We ran WC on Ag3In (P-3m1) (biaxially strained by +1.2% in the (0001) plane) and found that its DOS near E_F (about ±0.2 eV) is 0.280 states/eV per atom and its Fermi-surface average of v_F is 11.36 10⁵ m/s.

When TiSiO4 (P-6m2) (+3% uniaxial strain along [1-100]) is calculated with rigid-ion Morse (force field), the mean atomic volume is 20.2 A^3/atom.

When TlNiTi3O8 (Cm) is calculated with r²SCAN, the magnetic moment is 0.00 μ_B/atom.

When ZrSi5C6 (P31m) is calculated with WC, the calculated band gap is 1.21 eV.

When Al (Fm-3m) is calculated with revPBE, the DOS near E_F (about ±0.2 eV) is 0.392 states/eV per atom, the Fermi-surface average of v_F is 14.93 10⁵ m/s, the Hill shear modulus is 31.49 GPa, the Hill-averaged Young's modulus is 83.10 GPa, the single-crystal elastic constant C11 is 112.4 GPa and the single-crystal elastic constant C12 is 58.77 GPa. In the lab, it shows a shear modulus of 26 GPa (fcc), a Young's modulus of 68.9 GPa (fcc, 298 K), a C11 of 107 GPa (cubic, single crystal, 298 K) and a C12 of 61 GPa (fcc, single crystal).

When SrCu2O3 (Cmmm) is calculated with LDA (remark: without LO-TO splitting), the ω_max(Γ) is 624 cm^-1.

When monoclinic MoTe2 (-0.5% uniaxial deformation along [010]) is calculated with rev-vdW-DF2, the DOS near E_F (about ±0.4 eV) is 0.381 states/eV per atom, the energy relative to the unstrained structure is 0.184 meV per atom and the axial stress under uniaxial loading (tensile positive) is -0.359 GPa.

We ran PET-OMAD-S (machine-learned potential) on KSnSb (P63mc) and found that its mean atomic volume is 35.6 A^3/atom. Experiment gives it a volume of 35.89 Å³/atom (diffraction).

When hexagonal HfB2 (+3% uniaxial deformation along [0001]) is calculated with r²SCAN, the DOS near E_F (about ±0.2 eV) is 0.091 states/eV per atom, the energy relative to the unstrained structure is 10.51 meV per atom and the axial stress under uniaxial loading (tensile positive) is 11.97 GPa.

When Sr2TiSnO6 (Fm-3m) (-1% biaxial strain in the (001) plane) is calculated with GGA-PBEsol, the mean atomic volume is 12.4 A^3/atom.

We ran GGA-PBEsol on Ru2CoNi (P3m1) and found that its magnetic moment is 0.49 μ_B/atom.

When Ti2AgCu (P4mm) is calculated with PET-OMat-S (machine-learned potential), the single-crystal elastic constant C44 is 83.33 GPa, the Poisson's ratio (Voigt–Reuss–Hill average) is 0.315, the polycrystalline longitudinal elastic wave velocity v_l is 5.092 km/s, the speed of sound (shear waves, polycrystal) is 2.646 km/s and the Debye characteristic temperature from elastic data is 351.7 K.

When ZnCdSeTe (P3m1) (biaxially strained by -1% in the (11-20) plane) is calculated with PBE0@PBE, the calculated band gap is 1.63 eV.

We ran GGA-PBE on lacunar spinel V4AlS8 (F-43m) ([001], [110] shear strain component = +1.12%) and found that its calculated band gap is 0.00 eV.

We ran GGA-PBEsol on VTa2NbO8 (Pm) and found that its magnetic moment is 0.22 μ_B/atom.

We ran GGA-PBE on InGa2AlAs4 (R3m) (-2% uniaxial deformation along [0001]) and found that its mean atomic volume is 24.8 A^3/atom.

When Cu3Au-type MnPd3 is calculated with GGA-PBEsol, the mean atomic volume is 14.3 A^3/atom. In experiments on MnPd3 (I4/mmm), the volume is 14.83 Å³/atom (diffraction).

We ran r2SCAN+SOC on CdHgSTe (P3m1) (-0.5% uniaxial deformation along [0001]) and found that its energy relative to the unstrained structure is 0.155 meV per atom and its axial stress under uniaxial loading (tensile positive) is -0.319 GPa.

When VMn2Sn (Ama2) is calculated with GGA-PBEsol (remark: doubtful: it includes the strain energy of another functional's geometry), the E_f is 0.03 eV per atom.

We ran LDA on Co2PdNi3 (P3m1) (biaxially strained by -4.5% in the (0001) plane) and found that its magnetic moment is 0.89 μ_B/atom.

We ran GGA-PBE on Na4LiF5 (I4/mmm) and found that its minimum optical phonon frequency ω_min at the Γ point (imaginary modes negative) is -177.6 cm^-1 and its mean clamped-ion dielectric constant is 1.889.

When a free-standing 2D crystal of BiSbS3 (in-plane ε_xx = ε_yy = +0.8%) is calculated with LDA, the minimum optical phonon frequency ω_min at the Γ point (imaginary modes negative) is 51.93 cm^-1.

We ran LDA on antifluorite Na2S (Fm-3m) and found that its Hill shear modulus is 19.66 GPa, its Hill-averaged Young's modulus is 49.23 GPa, its single-crystal elastic constant C11 is 60.05 GPa, its single-crystal elastic constant C12 is 19.64 GPa and its single-crystal elastic constant C44 is 19.30 GPa. When it is measured, the C11 is 81.4 GPa (antifluorite), the C12 is 33.4 GPa (antifluorite) and the C44 is 21.3 GPa (antifluorite).

When Al2InGaO6 (R3) (2 GPa) is calculated with MACE-MPA-0+D3(BJ) (machine-learned potential), the mean atomic volume is 9.8 A^3/atom.

When Co3PdTe4 (P2/m) (biaxially strained by -2.4% in the (100) plane) is calculated with LDA (remark: doubtful), the DOS near E_F (about ±0.2 eV) is 0.964 states/eV per atom.

When Bi4P2Te5Se (P3m1) (-2% biaxial strain in the (10-10) plane) is calculated with optB88-vdW, the mean atomic volume is 30.5 A^3/atom.

We ran GGA-PBE on rocksalt ZrN and found that its DOS near E_F (about ±0.2 eV) is 0.342 states/eV per atom and its structural energy difference relative to the P63/mmc form is -46.38 meV per atom.

We ran GGA-PBEsol on orthorhombic PtGe (biaxially strained by +0.8% in the (001) plane) and found that its mean atomic volume is 16.3 A^3/atom. When unstrained PtGe (Pnma) is measured, the volume is 16.14 Å³/atom (diffraction).

We ran r²SCAN on a free-standing 2D crystal of FeTaSe4 (uniaxial strain of +1.2% parallel to the shortest primitive vector) and found that its workfunction is 5.05 eV.

When Hf3AlC (Pm-3m) (in the Ti3AlC lattice) is calculated with AM05+SOC, the DOS near E_F (about ±0.2 eV) is 0.347 states/eV per atom.

We ran GGA-PBE on Ag3AuCu2Sn2 (Amm2) (at 15 GPa) and found that its mean atomic volume is 16.0 A^3/atom.

When Zn3SeTe2 (Imm2) is calculated with r²SCAN, the CBM effective mass is 0.12 m_0.